tetragonal LuZr4 in I4/m, cell parameters taken from ScZr4 / rev-vdW-DF2 / density of states within about 0.2 eV of the Fermi energy 1.482 states/eV per atom
rhombohedral ordered Sn0.75Si0.25O2 in R-3 / PET-OMat-S (machine-learned potential) / incompressibility 216 GPa
tetragonal Mn2FeZn in P4/mmm / WC / density of states within about 0.2 eV of the Fermi energy 0.753 states/eV per atom / mean magnitude of the group velocity on the Fermi surface 2.586 10⁵ m/s / spin polarization around the Fermi energy 34.72 % / largest on-site spin moment 2.235 Bohr magnetons
monoclinic magnesium metavanadate (MgV2O6) in C2/m, (001) biaxial strain, ε = -1.6% / r²SCAN (remark: doubtful: this method may have relaxed the cell to another structure than the given one; without LO-TO splitting) / highest Γ-point phonon frequency 1019 cm⁻¹ [experiment: unstrained MgV2O6 (C2/m): highest zone-centre phonon 925 cm⁻¹ (powder, Raman)]